{"formula": "Mo2RuNi", "sg": "I4/mmm", "xc": "MACE-MPA-0 (machine-learned potential)", "remark": "without LO-TO splitting", "highest Γ-point phonon frequency [cm-1]": 194}
{"formula": "CaZn", "sg": "Pm-3m", "xc": "r2SCAN meta-GGA", "remark": "without LO-TO splitting", "highest Γ-point phonon frequency [cm-1]": 164}
{"formula": "BeZnPb2Sb3P", "sg": "P1", "xc": "optB86b-vdW", "electronic density of states near the Fermi level (within about 0.2 eV) [states/eV per atom]": 0.140}
{"formula": "ScNb2Mn3", "sg": "P4/mmm", "xc": "GGA-PBEsol", "cell volume per atom [Å³/atom]": 14.3}
{"formula": "Y2MnZnC", "sg": "P4/mmm", "xc": "GAM", "remark": "doubtful", "cell volume per atom [Å³/atom]": 19.8}
{"formula": "Cr2Sn3Ge", "sg": "Amm2", "xc": "optB88-vdW", "electronic density of states near the Fermi level (within about 0.4 eV) [states/eV per atom]": 0.646, "mixing energy relative to CrSn2 and CrGe2 in the I4/mmm structure [meV per atom]": 30.01}
{"formula": "Ga4NP3", "sg": "P3m1", "xc": "HSE06 hybrid DFT", "remark": "doubtful: it includes the strain energy of another functional's geometry", "formation energy [eV per atom]": -0.32}
{"formula": "Mg2SnGeP4", "sg": "I-4", "xc": "r2SCAN meta-GGA", "average high-frequency dielectric constant": 8.272, "mean long-wavelength refractive index": 2.876}
{"formula": "Ti4Ta4CrMo", "sg": "P-1", "case": "-1.2% biaxial strain in the (001) plane", "xc": "GGA-PBEsol", "cell volume per atom [Å³/atom]": 16.0}
{"formula": "L12 TiPt3", "sg": "Pm-3m", "case": "uniaxially strained by +1% along [111]", "expt.": "unstrained TiPt3 (Pm-3m): volume 14.80 Å³/atom (diffraction)", "xc": "PET-OMat-S (machine-learned potential)", "cell volume per atom [Å³/atom]": 15.4}
{"formula": "Ca2MgSe3", "sg": "P-3m1", "xc": "vdW-DF3-opt2", "formation energy [eV per atom]": -1.83}
{"formula": "MgBe2SeS2", "sg": "Cc", "case": "uniaxially strained by +1.2% along [001]", "xc": "r2SCAN meta-GGA", "remark": "without LO-TO splitting", "highest Γ-point phonon frequency [cm-1]": 550}